Formula	Symmetry	Case	experiment	Theory	Remark	Result
Ba<sub>3</sub>Zn<sub>2</sub>Sn<sub>4</sub>	C2/m	-	-	BEEF-vdW	-	average DOS within approximately ±0.4 eV of the Fermi level 0.333 states/eV per atom
Co<sub>2</sub>Cu<sub>2</sub>Ni	C2/m	-	-	HSE06 hybrid DFT	doubtful: it relaxed to a cell whose proportions differ from the given one's by over 8%	volume 12 Å³/atom
triclinic bismuth niobate	-	-	optical gap = 3.36 eV (at an unstated temperature, by diffuse reflectance, on a polycrystal)	HSE06 hybrid DFT	-	computed largest E<sub>g</sub> near the Fermi energy 3.967 eV; computed highest occupied to lowest unoccupied eigenvalue gap 3.967 eV
WMoS<sub>2</sub>Te<sub>2</sub>	P2/m	freestanding sheet, 3L	-	HISS	-	computed lowest direct bandgap 1.831 eV